Simulation summary

SevenNet-l3i5 (machine-learned potential) run on SiSe2 [P6_322] (remark: without LO-TO splitting) finished: highest optical phonon frequency at Γ = 416 cm⁻¹ [observed: SiSe2 (bulk chain structure of edge-sharing tetrahedra, Ibam): highest zone-centre phonon 515 cm⁻¹ (Raman)]
hybrid DFT (HSE06) run on HfPt2Ga [P6_3/mmc], +1.5% biaxial strain in the (11-20) plane, other dimensions held (remark: without LO-TO splitting) finished: highest optical phonon frequency at Γ = 217 cm⁻¹
DFT (PBEsol) run on Hg4Se3Te [R-3m] (remark: without LO-TO splitting) finished: highest optical phonon frequency at Γ = 133 cm⁻¹
DFT (PBEsol) run on wurtzite ZnO, +0.5% uniaxial strain along [1-100] (remark: without LO-TO splitting) finished: highest optical phonon frequency at Γ = 529 cm⁻¹ [observed: ZnO (P63mc): highest zone-centre phonon 552 cm⁻¹ (the silent B1 mode, at 10 K, by inelastic neutron scattering, on a single crystal)]
PBEsol+D3(BJ) run on Mg2Al2Se3Te2 [P-3m1] (remark: without LO-TO splitting) finished: highest optical phonon frequency at Γ = 475 cm⁻¹
DFT (PBEsol) run on GeZr2C3 [P3m1] (remark: without LO-TO splitting) finished: highest optical phonon frequency at Γ = 702 cm⁻¹
HISS+SOC run on Rb2TlI3 [Immm], -0.75% biaxial strain in the (001) plane (remark: without LO-TO splitting) finished: highest optical phonon frequency at Γ = 90 cm⁻¹
EAM (force field) run on Zr4PdAu [I422], on the lattice of Zr4PdCu (remark: without LO-TO splitting) finished: highest optical phonon frequency at Γ = 251 cm⁻¹
MACE-MPA-0 (machine-learned potential) run on ZrAgAl [P-6m2], +1.5% uniaxial strain along [0001], other dimensions held (remark: without LO-TO splitting) finished: highest optical phonon frequency at Γ = 287 cm⁻¹
MACE-MPA-0 (machine-learned potential) run on CdHfO3 [Cmcm], on the lattice of CaHfO3 (remark: without LO-TO splitting) finished: highest optical phonon frequency at Γ = 683 cm⁻¹
SevenNet-0 (machine-learned potential) run on Ti2NbAu [Fm-3m] (remark: without LO-TO splitting) finished: highest optical phonon frequency at Γ = 134 cm⁻¹
DFT (r2SCAN) run on YInGa2N4 [I-4], -2.4% biaxial strain in the (001) plane (remark: without LO-TO splitting) finished: highest optical phonon frequency at Γ = 649 cm⁻¹
hybrid DFT (HSE06) run on CsCl-type RhAl, +1% biaxial strain in the (111) plane (remark: without LO-TO splitting) finished: highest optical phonon frequency at Γ = 292 cm⁻¹
hybrid DFT (HSE06) run on Mo2CrMn3 [R-3m], +1% biaxial strain in the (0001) plane, other dimensions held (remark: without LO-TO splitting) finished: highest optical phonon frequency at Γ = 316 cm⁻¹
PET-OMat-S (machine-learned potential) run on BaRuAs [P4/nmm] (remark: without LO-TO splitting) finished: highest optical phonon frequency at Γ = 255 cm⁻¹
WC run on MgZr3As [Pm-3m] (remark: without LO-TO splitting) finished: highest optical phonon frequency at Γ = 397 cm⁻¹
HISS run on SbTaO4 [I4_1/a] (remark: without LO-TO splitting) finished: highest optical phonon frequency at Γ = 830 cm⁻¹
GFN1-xTB (tight binding) run on GeSi10C [P3m1] (remark: without LO-TO splitting) finished: highest optical phonon frequency at Γ = 642 cm⁻¹
DFT (LDA) run on OsO4 [I-42m], at 4 GPa (remark: without LO-TO splitting) finished: highest optical phonon frequency at Γ = 1019 cm⁻¹
DFT (PBEsol) run on Ca3PbS4 [P4/mmm], at 6 GPa (remark: without LO-TO splitting) finished: highest optical phonon frequency at Γ = 296 cm⁻¹
DFT (PBEsol) run on B19 MoIr [Pmma] (remark: without LO-TO splitting) finished: highest optical phonon frequency at Γ = 226 cm⁻¹
BLYP run on hcp In (remark: without LO-TO splitting) finished: highest optical phonon frequency at Γ = 91 cm⁻¹
hybrid DFT (HSE06) run on BaRu2BP [I4mm] (remark: without LO-TO splitting) finished: highest optical phonon frequency at Γ = 532 cm⁻¹
DFT (PBEsol) run on Ca6Se3O2 [C2/m], -1% biaxial strain in the (001) plane (remark: without LO-TO splitting) finished: highest optical phonon frequency at Γ = 308 cm⁻¹